Ra2GeF8 (space group C2/m) by r2SCAN meta-GGA → formation energy -3.5 eV/atom
MoFe2 Laves phase (space group P63/mmc) by r2SCAN meta-GGA → bulk modulus 203 GPa
Nb8Zn (space group I4/mmm) by r2SCAN meta-GGA → interband ε2 (0.5 eV) 121, interband ε2 (0.75 eV) 77, interband ε2 (1 eV) 59, interband ε2 (1.25 eV) 52, interband ε2 (1.5 eV) 38, interband ε2 (2 eV) 25
argyrodite Cu8SiSe6 (space group Pmn21) by r2SCAN + SOC → r2SCAN gap with the coupling 0.58 eV; vs experimental value: Cu8SiSe6 (phase matching PDF 00-039-1200, Pmn21): band gap = 1.33 eV (film, photoluminescence)
Ca2NiIn8 (space group P4/mmm) by r2SCAN meta-GGA → resistivity times mean free path along worst axis 19.7 ×10⁻¹⁶ Ω m²
La2Rh3IrGe4 (space group P-4m2) by r2SCAN meta-GGA → reflectance (450 nm) 46 %, reflectance (550 nm) 42 %, reflectance (633 nm) 48 %, reflectance (650 nm) 48 %
Ba4GaBi8 (space group Pmm2) by r2SCAN+rVV10 → volume 36 Å³/atom
Ca4AuIn (space group C2/c) by r2SCAN meta-GGA → interband ε2 (0.5 eV) 73, interband ε2 (0.75 eV) 46, interband ε2 (1 eV) 31, interband ε2 (1.25 eV) 20, interband ε2 (1.5 eV) 16, interband ε2 (2 eV) 8.5
Hf3In (space group Pm-3m) by r2SCAN meta-GGA → absorption of a small sphere in water (400 to 700 nm) 16 μm²/μm³, absorption of a small sphere in water (700 to 1350 nm) 3.9 μm²/μm³
NiPd4 (space group R-3m) by r2SCAN meta-GGA → field gradient Vzz (Ni) -1.02 ×10²¹ V/m², field gradient's asymmetry (Ni) 0.00, quadrupole coupling size (Ni) 3.98 MHz, highest NQR line (Ni) 1.99 MHz
Eu2AlH7 (space group C2/c) by r2SCAN meta-GGA → electron density of states mass 1.7 m_e, effective density of conduction states at 300 K 5.5e+19 per cm³, distance to the next conduction band of its spin 0.18 eV, distance to the conduction bottom of the other spin 0.51 eV, hole mass 15 m_e, hole density of states mass 9.8 m_e
CsPuP2S7 (space group P21/c) by r2SCAN+rVV10 → bulk modulus 24 GPa
AsSCl (space group P21/c) by r2SCAN+rVV10 → mean electron effective mass 0.87 m_e
V2Ni3Pt (space group Pmm2) by r2SCAN meta-GGA → states at Fermi level with spin-orbit coupling 0.75 per eV per atom, cohesive energy with spin-orbit coupling 5.01 eV/atom
TlIn2Br2Cl (space group I4/mmm) by r2SCAN+rVV10 shifted to the HSE06 gap → refractive index at 589 nm (across c) 2.65, refractive index at 589 nm (along c) 2.57
AgZn3Ga3 (space group P63/m) by r2SCAN meta-GGA → permittivity at 633 nm (ε1) -44, permittivity at 633 nm (ε2) 21